Calculated properties

HSE06 run on PbSnCaSrTe4 [P2/m] finished: computed direct band gap = 1.743 eV, hole effective mass m_h* harmonically averaged over directions = 0.307 m_e
PBEsol run on cubic double perovskite NbAlSr2O6, -3% biaxial strain in the (001) plane (remark: doubtful) finished: hole effective mass m_h* harmonically averaged over directions = 1.138 m_e
optPBE-vdW run on Ga2Cu4AgLiS8 [Amm2] finished: atomic volume = 20 Å³/atom
r2SCAN run on Ag2LiPCl6 [R3] finished: computed direct band gap = 3.358 eV
PBEsol run on EuI3 [P63/m] finished: magnetic moment per atom = 1.5 μB per atom
rMGGAC run on Al5Co4Pt [P4/m] finished: magnetic moment per atom = 0.2 μB per atom
HSE06 run on TiWTe4 [Cm] finished: computed band gap = 0.0 eV
r2SCAN run on GaBN2 [P-4m2] finished: bulk modulus = 268 GPa
PET-MAD-S 1.6 (machine-learned potential) run on SnHgSe2 [I-42d] (remark: without LO-TO splitting) finished: maximum zone-center phonon frequency (no LO-TO splitting) = 155 1/cm
HSE03 run on WSnY4S2 [P2/m] finished: computed band gap = 0.0 eV
PBEsol run on Ca2BiInS5 [Cmc21], at 6 GPa finished: hole effective mass m_h* harmonically averaged over directions = 0.696 m_e
AM05 run on ordered Si0.5Ge0.5 [P-4m2] finished: atomic volume = 22 Å³/atom
PET-OMAD-S (machine-learned potential) run on SrGe2Se3 [Immm] finished: ΔH_f = -0.8 eV atom⁻¹
r2SCAN run on TaCu6Al5 [Cmmm] finished: DOS within ~0.4 eV of E_F = 0.363 states/eV per atom
PBEsol run on Al4Co5Mn [P4/mmm], at 5 GPa finished: magnetic moment per atom = 0.4 μB per atom
MS1 run on CsIH6 [R-3m] finished: computed direct band gap = 2.197 eV
WC run on Nb2SnSrO6 [R3m], at 4 GPa finished: DOS within ~0.2 eV of E_F = 0.202 states/eV per atom
HSE06 run on Ni3Sr2O8 [C2/m] finished: atomic volume = 12 Å³/atom
PBEsol run on Ti3MoS6Se2 [C2/m] finished: DOS within ~0.4 eV of E_F = 0.455 states/eV per atom
PBEsol run on Mo4TiGe3 [I4/mmm] finished: bulk modulus = 194 GPa
TM run on Sr4ZnCdGe4O2S12 [P-4] (remark: doubtful: it includes the strain energy of another functional's geometry) finished: ΔH_f = -1.3 eV atom⁻¹
PBEsol run on Pr2O2S [P-3m1] finished: a = 3.884 angstrom, c lattice constant = 6.680 angstrom, D_calc = 6.582 g cm⁻³, average nearest-neighbor distance = 2.441 angstrom; vs measured: a = 3.973 Å (powder XRD), density 6.16 g/cm³ (hexagonal)
TASK run on K2CO3 [P21/m] (remark: doubtful) finished: hole effective mass m_h* harmonically averaged over directions = 5.935 m_e
r2SCAN run on YSi2 [Cmcm] finished: ΔH_f = -0.5 eV atom⁻¹